BaCoSn3 (I4mm, #107); r2SCAN; volume: 25.3 Å³/atom
WPdNi2Ge2 (P4mm, #99), sheared by +3.38% between the [110] and [001] axes; PBEsol; computed band gap: 0.00 eV
RbYCl2Br2 (R3m, #160); HSE06@PBE; computed band gap: 5.58 eV
C9H7As3 (P-1, #2); r2SCAN+D3(BJ); energy of formation: 0.35 eV/atom
Ti2W2CoAl7 (Imm2, #44); SevenNet-l3i5 (machine-learned potential) (remark: without LO-TO splitting); top optical phonon: 380 cm-1
Pt5CuP (P4/mmm, #123), under uniaxial strain of +2.4% in the [100] direction, other dimensions fixed; LAK; computed band gap: 0.00 eV
boron monosulfide (P6_3/mmc, #194); BEEF-vdW; volume: 10.9 Å³/atom
CeNi2P2 (I4/mmm, #139), under biaxial strain of -0.8% in the (100) plane; r2SCAN; volume: 14.3 Å³/atom
Cr2ZnC (R-3m, #166); vdW-DF; energy of formation: -0.07 eV/atom
BaCu2O2 (I4_1/amd, #141), uniaxially strained by +1% along [100]; r2SCAN; volume: 16.6 Å³/atom; vs measured: unstrained BaCu2O2 (I41/amd): volume 16.48 Å³/atom (diffraction)
IrGe (P2_13, #198); SCAN; density of states within about 0.2 eV of the Fermi level: 0.155 states/eV per atom
C6H22Br4N2Sn (P-1, #2), under an applied pressure of 3 GPa; r2SCAN+D3(BJ); longest distance from N to its first shell of neighbours: 1.034 Å; change in volume: -13.93 %
SrRuO3 (P21/m); HSE06; elastic Debye temperature: 490.0 K; vs measured: SrRuO3 (orthorhombic distorted perovskite, Pnma): Debye temperature 368 K (ceramic, calorimetric, thermal relaxation calorimetry)
ZrW2SeS5 (Cm, #8); r2SCAN+rVV10; mean distance from the W site to its 6 nearest neighbours: 2.461 Å
SnV2S5Te (P3m1, #156), under biaxial strain of +1% in the (0001) plane; r2SCAN+D3(BJ); density of states within about 0.2 eV of the Fermi level: 0.155 states/eV per atom; spin polarisation near the Fermi level: 79.70 %; largest spin moment on one atom: 1.296 μB; energy relative to the unstrained cell: 2.436 meV/atom; mean in-plane stress, positive in tension: 1.873 GPa
RhIn2 (Fm-3m); PBEsol; energy of formation: -0.31 eV/atom